DFT-PBEsol predicts that Ge7Si (space group Pmm2) (-3% biaxial strain in the (100) plane) has a volume per atom of 21.6 Å3/atom. EAM (force field) predicts that bcc Na has a volume per atom of 39.5 Å3/atom. When it is measured, the volume is 37.98 Å³/atom (78 K, diffraction). PET-OMat-S (machine-learned potential) gives Ge₂Sn₂S₃Te (space group No. 47) a volume per atom of 24.5 Å3/atom. DFT-PBEsol gives AlB2-type TiB₂ (space group No. 191) a volume per atom of 8.4 Å3/atom. In the lab, it shows a volume of 8.55 Å³/atom (diffraction). PET-OMAD-S (machine-learned potential) gives ZnTlGaO4 (space group R3m) (-2% uniaxial strain along [11-20]) a volume per atom of 12.2 Å3/atom. DFT-PBEsol gives GaIn₂Sb₃ (space group No. 156) a volume per atom of 32.6 Å3/atom. DFT-PBEsol predicts that W₃Zr₃Sb₂ (space group No. 155) has a volume per atom of 18.5 Å3/atom. DFT-PBEsol predicts that Zn₂Cd₂S₃Se (space group No. 156) (-3% biaxial strain parallel to (0001)) has a volume per atom of 21.9 Å3/atom.